Computed values

| Formula | Space group | Case | Method | Remark | Result | experimental value |
|---|---|---|---|---|---|---|
| TiW2 | Fmmm | - | PBEsol | - | volume 15.7 Å^3/atom | - |
| SnPtTe4 | C2/m | (100) surface plane, 16.4 Å thick film | PBE | - | density of states within about 0.2 eV of the Fermi energy 0.398 states/eV per atom | - |
| ScIn3O6 | R3 | La-for-In substitution (site 1 of 3), sublattice concentration 1/9 | PBEsol | doubtful: it includes the strain energy of another functional's geometry | substitutional energy -4.03 eV | - |
| α-cristobalite SiO2 | P41212 | neutral Si vacancy, 24-atom cell | PBEsol | - | net spin magnetisation per cell 4 μB; maximum atom-resolved spin moment 0.763 μB | - |
| Ni4GeSi | - | (010)-oriented film, ca. 10 Å thick, in the ordered crystal's own setting | PBE | - | work function φ 4.30 eV | - |
| SnSi3 | Fmm2 | (010) surface plane, 14.5 Å thick hydrogen-passivated film | rSCAN | doubtful: it includes the strain energy of another functional's geometry | surface energy referenced to the bulk and molecular H2 0.271 J/m^2 | - |
| ZrTi2N3 | I4/mmm | (110) surface, 4.4 Å film | PBE | - | work function φ 1.96 eV | - |
| Si4Ge3Sn | P3m1 | neutral Si vacancy (next to 4 Ge), relative to the pure elements, supercell of 32 atoms | PBE | - | E_form 1.90 eV | - |
| WMoSe3Te | Pmc21 | sheet, 2 layers | HSE06@PBE | doubtful | electron affinity 3.95 eV | - |
| HfTi4S3Se7 | P3m1 | - | r2SCAN+D3(BJ) | - | density of states within about 0.4 eV of the Fermi energy 0.184 states/eV per atom | - |
| Sn2Si2Ge3C | Cm | (010) surface, 9.7 Å film | PBEsol | - | work function φ 4.44 eV | - |
| BaPbAl4Te8 | P422 | neutral Al vacancy (site 2 of 2), 28-atom simulation cell | PBE | - | net spin magnetisation per cell 0.994 μB; maximum atom-resolved spin moment 0.172 μB | - |
| ScZnInO4 | R3m | - | LDA | - | harmonic average of the effective mass of holes over crystal directions 1.945 mₑ | - |
| Zn3Cd2S4Se | Cm | - | PBE | - | E_form -0.73 eV per atom | - |
| HfTiO4 | P-421m | (100) surface, 9.5 Å film | HSE06 | - | calculated band gap 4.56 eV | HfTiO4 (orthorhombic, Pbcn): optical gap 3.42 eV (film, as deposited, indirect allowed transition, XPS Hf:Ti 0.48:0.52, optical absorption) |
| TiMoS2Se2 | P-6m2 | N-for-S substitution, sublattice concentration 1/8 | PBE+D3(BJ) | - | substitutional energy 1.43 eV | - |
| galena (PbS) | - | (001) surface plane, 8.8 Å thick film | PBEsol | - | electron affinity 3.56 eV | PbS (Fm-3m): electron affinity 4.6 eV (300 K) |
| AlCu | P-6m2 | (11-20) surface plane, 5.6 Å thick film | EAM (force field) | - | surface energy σ 1.45 J/m^2 | - |
| TiTaSi4 | F222 | - | PBEsol | - | density of states within about 0.2 eV of the Fermi energy 0.254 states/eV per atom | - |
| ScGe2SbS5 | P3m1 | ultrathin sheet, 1-layer | r²SCAN | doubtful | electron affinity 5.55 eV | - |
| zinc-blende GaN | F-43m | C-for-N substitution, sublattice concentration 1/16 | RPBE | - | substitutional energy 2.94 eV | - |
| corundum-type Ga2O3 | - | (0001) surface plane, 9.0 Å thick film | LDA | - | calculated band gap 2.83 eV | bulk Ga2O3 (α, corundum, R-3c): band gap 5.1 eV |
| monoclinic InGaO3 | C2/m | - | LDA | - | volume 12.2 Å^3/atom | InGaO3 (P63/mmc): volume 11.42 Å³/atom (diffraction) |
| Al2NP | R3m | (11-20) surface, 6.9 Å film | TPSS | - | E_vac − E_VBM 5.29 eV | - |
| Ti4Mo4C5 | Cm | Hf-for-Ti substitution (site 2 of 3), sublattice concentration 1/8 | PBE | - | unit-cell parameter a 10.45 Å; b-axis lattice constant 6.118 Å; c-axis lattice parameter 6.070 Å; ⟨d⟩ from the doped site to its 3 NNs 2.253 Å; relative variation of the volume per atom 1.161 % | - |
| Fe3Ni2 | Fmmm | - | PBEsol | - | volume 10.8 Å^3/atom | - |
| PdGa2Al2Ge | R3m | (11-20) surface plane, 4.3 Å thick film | MACE-MPA-0 (machine-learned potential) | - | surface energy σ 0.73 J/m^2 | - |
| Ba3LaAs2 | Immm | (100) surface plane, 9.3 Å thick film | PBEsol | - | work function φ 2.16 eV | - |
| IrNi2Cu | Pmmm | - | MACE-MPA-0 (machine-learned potential) | - | lowest q = 0 optical phonon frequency ν_opt (minus sign if imaginary) 109.2 1/cm | - |
| SiGeN2O | P21 | (100) surface plane, 19.1 Å thick film | LDA | - | E_vac − E_VBM 7.03 eV | - |
| Cu | - | (111) film, about 10 Å thick | revPBE | - | density of states within about 0.2 eV of the Fermi energy 0.326 states/eV per atom | - |
| WSSe | P-3m1 | ultrathin sheet, 3-layer-thick film | PBE | doubtful: it includes the strain energy of another functional's geometry | cleavage energy E_cl -0.14 J/m^2 | - |